DFT results

Calculations on antiperovskite Co3SnC (ISPIN = 1) with DFT (PBEsol) yield a lattice constant a of 3.794 Å, a density of 9.348 g/cm³ and a mean distance to the nearest neighbour of 2.054 Å. In the lab, Co3SnC (Pm-3m) shows a = 3.812 Å (298 K, powder X-ray diffraction). Calculations on AgCo2Sn (space group F-43m, no. 216) with MACE-MPA-0 (machine-learned potential) (remark: without LO-TO splitting) yield a highest zone-center phonon frequency of 183 cm⁻¹.